MgIn3 (Cmmm, orthorhombic) by PBE (remark: doubtful: the k-mesh, or the interpolation on it, may be too coarse) => density of states N(E) averaged over approximately EF ± 0.2 eV 0.402 states/eV per atom, mean Fermi velocity ⟨vF⟩ 10.24 10⁵ m/s
Ge2N2O (Cmc21), on the lattice of Ti2N2O by PBEsol => θD^el 524.1 K
ordered InSe0.5S0.5 (P-6m2, hexagonal) by PBE+D3(BJ) => lowest q = 0 optical phonon frequency ν_opt (minus sign if imaginary) 20.12 cm-1
antifluorite Na2S by PBE0 => calculated VBM–CBM gap 4.12 eV
Li2FeTe2 (P-4m2, tetragonal), -1% (001) biaxial strain by PBE (remark: not the ground state) => spin polarisation near the Fermi level -95.96 %, largest local spin magnetic moment μ_spin 3.318 μ_B, strain energy 0.731 meV atom⁻¹, mean in-plane normal stress in the tension-positive convention -0.439 GPa
BPTe4 (I222, orthorhombic) by PBE+D3(BJ) => mean atomic volume 27.9 Å³ per atom
TaVO5 (Pm, monoclinic) by HSE06 => calculated VBM–CBM gap 2.16 eV
ordered AlSe0.5S0.5 (P-6m2, hexagonal) by PET-MAD-S 1.6+D3(BJ) (machine-learned potential) => mean atomic volume 23.3 Å³ per atom
YNbO4 (P-4m2), at 10 GPa by vdW-DF => harmonic mean of the directional hole effective masses 1.323 m0
ordered Hf0.5Ti0.5VSe4 (Cmm2, orthorhombic) by AM05 => density of states N(E) averaged over approximately EF ± 0.4 eV 0.556 states/eV per atom, spin polarisation near the Fermi level 48.99 %, largest local spin magnetic moment μ_spin 1.170 μ_B
TiSi (Fm-3m) by LDA => density of states N(E) averaged over approximately EF ± 0.2 eV 0.298 states/eV per atom, mean Fermi velocity ⟨vF⟩ 3.591 10⁵ m/s, relative energy vs. the Pnma polymorph 358.6 meV atom⁻¹
clausthalite (PbSe), under 0.5 GPa by GW (G0W0@PBE) => calculated smallest direct gap 0.569 eV; vs experiment: PbSe (rocksalt, Fm-3m) at ambient pressure: smallest direct gap = 0.29 eV (300 K, direct)
TaP (I4_1md, tetragonal) by PBE => crystal density 11.07 g/cm3, mean NN distance 2.533 Å, cell parameter a 3.337 Å, length of lattice vector c 11.42 Å, average P-site bond length (6 nearest neighbors) 2.540 Å; vs experiment: density = 11.1 g/cm³ (given as specific gravity), a = 3.318, c = 11.339 Å (295 K, powder X-ray diffraction)
WSeTe, 2D slab by LDA (remark: doubtful) => ionisation energy 5.56 eV
ordered BiIn0.5Ga0.5O3 (P-3m1, trigonal) by PBEsol (remark: doubtful: it includes the strain energy of another functional's geometry) => formation energy per atom -1.16 eV per atom
Ga2O3 (R-3c, rhombohedral), lattice fixed to that of Al2O3 by r2SCAN => calculated VBM–CBM gap 5.07 eV; vs experiment: unstrained Ga2O3 (α, corundum, R-3c): band gap = 5.1 eV
w-BN by PBEsol => mean atomic volume 5.9 Å³ per atom; vs experiment: BN (F-43m): volume = 5.91 Å³/atom (diffraction)
Pb3ZrTi2O9 (Pm, monoclinic), ε_[010] = -1.5%, uniaxial by PBEsol (remark: doubtful) => harmonic mean of the directional hole effective masses 0.517 m0
ordered Cd0.5Zn0.5S0.5Se0.5 (P3m1, trigonal), -1% (0001) biaxial strain by PBE => strain energy 1.620 meV atom⁻¹, mean in-plane normal stress in the tension-positive convention -0.961 GPa
ordered Cd0.5Zn0.5O (P-4m2, tetragonal) by HSE06 => calculated smallest direct gap 1.421 eV
Al2B2N3P (Pmm2, orthorhombic) by rev-vdW-DF2 => cell parameter a 3.010 Å, cell length b 6.243 Å, length of lattice vector c 5.343 Å, crystal density 2.458 g/cm3, mean NN distance 1.606 Å, shortest Al–neighbor distance in the first coordination shell 1.723 Å
ordered Sn0.25Si0.75 (R3m, rhombohedral) by WC (remark: doubtful: the gap is so narrow that the bands may be crossed or inverted) => calculated smallest direct gap 0.336 eV
ordered Si0.625Ge0.375 (P-43m, cubic) by PBEsol => modulus of rigidity (Hill average) 58.11 GPa, E_VRH 141.8 GPa, second-order elastic constant C11 142.4 GPa, second-order elastic constant C12 55.15 GPa, second-order elastic constant C44 70.39 GPa
Li2InN (Cmcm, orthorhombic) by PET-MAD-S 1.6 (machine-learned potential) (remark: doubtful: it relaxed to a cell whose proportions differ from the given one's by over 8%) => modulus of rigidity (Hill average) 25.29 GPa, E_VRH 67.02 GPa
ordered Hf0.2Zr0.4Ti0.4N (R-3m, rhombohedral), (0001)-plane biaxial strain: -2.4%, cell clamped out of plane by SevenNet-l3i5 (machine-learned potential) => strain energy 23.11 meV atom⁻¹, mean in-plane normal stress in the tension-positive convention -14.55 GPa
anatase TiO2, -1.2% (001) biaxial strain by GW (G0W0@PBEsol) => calculated VBM–CBM gap 3.77 eV; vs experiment: unstrained TiO2 (anatase, I41/amd): band gap = 3.2 eV
Na2BiAsSnS6 (P3, trigonal) by r2SCAN => mean atomic volume 23.9 Å³ per atom
wurtzite BP by GW (G0W0@PBE) => calculated VBM–CBM gap 1.75 eV; vs experiment: BP (F-43m): band gap = 2.0 eV (300 K)
Sn3TeSe5 (P3m1, trigonal) by LDA (VWN) => calculated VBM–CBM gap 0.00 eV
KTi2TaO6 (P4mm, tetragonal) by MACE-MPA-0 (machine-learned potential) (remark: not the ground state) => lowest q = 0 optical phonon frequency ν_opt (minus sign if imaginary) -49.91 cm-1
ordered HfGe0.5Si0.5O4 (I-4m2, tetragonal), lattice fixed to that of Hf2SnSiO8 by PET-OMat-S (machine-learned potential) => second-order elastic constant C44 79.81 GPa, Hill-averaged Poisson ratio 0.285, longitudinal sound velocity vl (polycrystalline) 6.284 km/s, shear sound speed (polycrystalline) 3.445 km/s, θD^el 497.3 K
Fe3CoPtNi (P3m1, trigonal), -1.5% (0001) biaxial strain by r2SCAN => density of states N(E) averaged over approximately EF ± 0.2 eV 0.576 states/eV per atom, spin polarisation near the Fermi level -59.86 %, largest local spin magnetic moment μ_spin 2.840 μ_B